First-principles data

TiNbAlC [P-3m1], -0.75% biaxial strain in the (0001) plane by PBE => lattice constant a 3.069 Å, lattice constant c 13.93 Å, density 5.256 g/cm³, mean distance to the nearest neighbour 2.327 Å, shortest distance from Nb to its first shell of neighbours 2.171 Å, longest distance from Nb to its first shell of neighbours 2.171 Å
SrAl2HfO6 [P4/mmm, tetragonal], under 2 GPa pressure by PBEsol => lattice constant a 3.661 Å, lattice constant c 7.337 Å, density 7.024 g/cm³, mean distance to the nearest neighbour 1.968 Å, mean distance from the Hf site to its 12 nearest neighbours 2.480 Å
ordered HfS0.4Se1.6 [P3m1, trigonal] by PBE+D3(BJ) => lattice constant a 3.694 Å, lattice constant c 30.07 Å, density 7.423 g/cm³, mean distance to the nearest neighbour 2.632 Å
In2Ga3Al3N8 [Pm], Pm order with 60% unlike pairs by r²SCAN => lattice constant a 5.605 Å, lattice constant b 3.238 Å, lattice constant c 10.61 Å, density 5.451 g/cm³, mean distance to the nearest neighbour 1.931 Å, β of the conventional cell 90.02 °
Heusler Cu2NiSn by PBEsol => lattice constant a 5.981 Å, density 9.451 g/cm³, mean distance to the nearest neighbour 2.590 Å [expt.: a = 5.92 Å (Cu2AlMn type (L21))]
TiMoMn2 [Fm-3m] by PBE => lattice constant a 5.950 Å, density 8.001 g/cm³, mean distance to the nearest neighbour 2.576 Å
LiBi2NbO6 [Pm], +1% biaxial strain in the (010) plane by PBEsol => lattice constant a 5.441 Å, lattice constant b 3.709 Å, lattice constant c 8.123 Å, density 6.274 g/cm³, mean distance to the nearest neighbour 2.020 Å, shortest distance from Li to its first shell of neighbours 1.961 Å
beta-germanium(IV) nitride [P63/m, hexagonal] by PBE => lattice constant a 8.122 Å, lattice constant c 3.111 Å, density 5.118 g/cm³, mean distance to the nearest neighbour 1.852 Å, shortest distance from Ge to its first shell of neighbours 1.850 Å, longest distance from Ge to its first shell of neighbours 1.863 Å [expt.: a = 8.038, c = 3.074 Å (β); Ge3N4 (hexagonal): density 5.25 g/cm³ (powder, 298 K)]
Ba2ScTaO6 [P4/mmm] by PBE => lattice constant a 4.139 Å, lattice constant c 8.423 Å, density 6.865 g/cm³, mean distance to the nearest neighbour 2.190 Å, shortest distance from O to its first shell of neighbours 1.964 Å, longest distance from O to its first shell of neighbours 2.070 Å
ordered Zr0.5Ti0.5Nb2N3 [C2, monoclinic], under biaxial strain of +0.8% in the (001) plane by r²SCAN => lattice constant a 5.534 Å, lattice constant b 9.281 Å, lattice constant c 5.347 Å, density 7.571 g/cm³, mean distance to the nearest neighbour 2.163 Å, shortest distance from Nb to its first shell of neighbours 2.142 Å
Cd2Cr4O9F2 [C2/m, monoclinic] by PBE+U => lattice constant a 14.67 Å, lattice constant b 3.768 Å, lattice constant c 10.23 Å, β of the conventional cell 133.1 °
LuLaTe6 [Amm2], +1.2% uniaxial strain along [100] by PBE+D3(BJ) => lattice constant a 4.359 Å, lattice constant b 4.285 Å, lattice constant c 25.51 Å, density 7.525 g/cm³, mean distance to the nearest neighbour 3.107 Å, shortest distance from Lu to its first shell of neighbours 3.118 Å
Ba2ZrSnO6 [P4/mmm, tetragonal], under biaxial strain of +0.5% in the (001) plane by PBEsol => lattice constant a 4.195 Å, lattice constant c 8.255 Å, density 6.635 g/cm³, mean distance to the nearest neighbour 2.246 Å, shortest distance from Sn to its first shell of neighbours 2.046 Å, longest distance from Sn to its first shell of neighbours 2.098 Å
ordered In0.25Ga0.25Al0.5N [Pm, monoclinic] by PBEsol => lattice constant a 5.241 Å, lattice constant b 3.220 Å, lattice constant c 5.610 Å, density 5.165 g/cm³, mean distance to the nearest neighbour 1.923 Å, β of the conventional cell 90.35 °
LaVGe3 [P63/mmc] by PBE => lattice constant a 6.309 Å, lattice constant c 5.669 Å [expt.: a = 6.259, c = 5.699 Å (polycrystal, powder X-ray diffraction)]
CoCu [C2/m, monoclinic] by PBEsol => lattice constant a 8.204 Å, lattice constant b 2.466 Å, lattice constant c 4.386 Å, density 9.290 g/cm³, mean distance to the nearest neighbour 2.417 Å, β of the conventional cell 99.27 °
MnFeNi [P3m1, trigonal] by PBEsol => lattice constant a 2.427 Å, lattice constant c 5.978 Å, density 9.228 g/cm³, mean distance to the nearest neighbour 2.367 Å, shortest distance from Ni to its first shell of neighbours 2.427 Å, longest distance from Ni to its first shell of neighbours 2.487 Å
LuTa3O9 [P21/m, monoclinic] by r²SCAN => lattice constant a 5.205 Å, lattice constant b 7.421 Å, lattice constant c 8.229 Å, density 9.013 g/cm³, mean distance to the nearest neighbour 1.958 Å, β of the conventional cell 92.53 °
Sr3ZrTi2O9 [P-3m1, trigonal], under biaxial strain of +1.5% in the (11-20) plane by PBEsol => lattice constant a 5.663 Å, lattice constant c 7.001 Å, density 5.137 g/cm³, mean distance to the nearest neighbour 2.123 Å, shortest distance from Sr to its first shell of neighbours 2.752 Å, longest distance from Sr to its first shell of neighbours 2.984 Å
Ca2AgSn [Amm2, orthorhombic], under biaxial strain of +2.4% in the (100) plane by PBEsol => lattice constant a 4.719 Å, lattice constant b 4.001 Å, lattice constant c 11.90 Å, density 4.532 g/cm³, mean distance to the nearest neighbour 3.055 Å, shortest distance from Sn to its first shell of neighbours 2.886 Å
CoCuAl [P3m1] by PBEsol => lattice constant a 2.624 Å, lattice constant c 6.000 Å, density 6.936 g/cm³, mean distance to the nearest neighbour 2.465 Å
HgIn [R-3m, rhombohedral], under biaxial strain of -1.5% in the (0001) plane by PBE => lattice constant a 3.627 Å, lattice constant c 14.21 Å, density 9.707 g/cm³, mean distance to the nearest neighbour 3.161 Å, shortest distance from In to its first shell of neighbours 3.161 Å, longest distance from In to its first shell of neighbours 3.161 Å [expt.: unstrained HgIn (R-3m): a = 3.592, c = 13.072 Å (diffraction)]
CoNiCu [Cm, monoclinic], -3% axial strain in the [010] direction by PBEsol => lattice constant a 9.206 Å, lattice constant b 2.385 Å, lattice constant c 5.985 Å, density 9.473 g/cm³, mean distance to the nearest neighbour 2.385 Å, shortest distance from Co to its first shell of neighbours 2.384 Å
BFO [P4mm, tetragonal], under biaxial strain of +1.6% in the (001) plane by rev-vdW-DF2 => lattice constant a 3.774 Å, lattice constant c 4.645 Å, density 7.851 g/cm³, mean distance to the nearest neighbour 2.000 Å, shortest distance from O to its first shell of neighbours 1.848 Å, longest distance from O to its first shell of neighbours 1.984 Å [expt.: unstrained BiFeO3 (rhombohedral R3c): density 8.33 g/cm³ (powder, X-ray density, XRD Rietveld)]
Na4RuIrO6 [C2, monoclinic], +1.5% axial strain in the [100] direction by PBEsol => lattice constant a 5.507 Å, lattice constant b 9.346 Å, lattice constant c 5.561 Å, density 5.921 g/cm³, mean distance to the nearest neighbour 2.105 Å, shortest distance from Ir to its first shell of neighbours 2.048 Å
Cd3SeTe2 [Imm2, orthorhombic], under 4 GPa pressure by PBEsol => lattice constant a 4.383 Å, lattice constant b 13.14 Å, lattice constant c 6.156 Å, density 6.292 g/cm³, mean distance to the nearest neighbour 2.625 Å, shortest distance from Se to its first shell of neighbours 2.571 Å
ScAlN2 [P3m1] by PBEsol => lattice constant a 3.328 Å, lattice constant c 5.100 Å, density 3.393 g/cm³, mean distance to the nearest neighbour 1.939 Å, shortest distance from Sc to its first shell of neighbours 2.013 Å, longest distance from Sc to its first shell of neighbours 2.145 Å
HfW2MoN4 [P-3m1] by r²SCAN => lattice constant a 2.886 Å, lattice constant c 11.59 Å, density 13.87 g/cm³, mean distance to the nearest neighbour 2.197 Å, shortest distance from Mo to its first shell of neighbours 2.197 Å, longest distance from Mo to its first shell of neighbours 2.197 Å
GeSi2N4 [Cc, monoclinic], under biaxial strain of -3% in the (001) plane by PBE => lattice constant a 6.380 Å, lattice constant b 9.111 Å, lattice constant c 5.731 Å, density 4.426 g/cm³, mean distance to the nearest neighbour 1.739 Å, shortest distance from Ge to its first shell of neighbours 1.809 Å
Hg2BiCl [R3m] by PBE => lattice constant a 4.969 Å, lattice constant c 21.46 Å, density 7.008 g/cm³, mean distance to the nearest neighbour 2.889 Å
ordered NbMoS0.5Se3.5 [P3m1, trigonal], +1.6% axial strain in the [1-100] direction by PBE+D3(BJ) => lattice constant a 3.370 Å, lattice constant c 24.96 Å, density 6.577 g/cm³, mean distance to the nearest neighbour 2.537 Å, shortest distance from Se to its first shell of neighbours 2.536 Å, longest distance from Se to its first shell of neighbours 2.603 Å
titania [Pnma, orthorhombic] by PBEsol => lattice constant a 5.909 Å, lattice constant b 3.718 Å, lattice constant c 9.033 Å, density 2.673 g/cm³, mean distance to the nearest neighbour 1.825 Å, shortest distance from Ti to another atom 1.770 Å [expt.: TiO2 (phase not stated): density 4.26 g/cm³ (theoretical density)]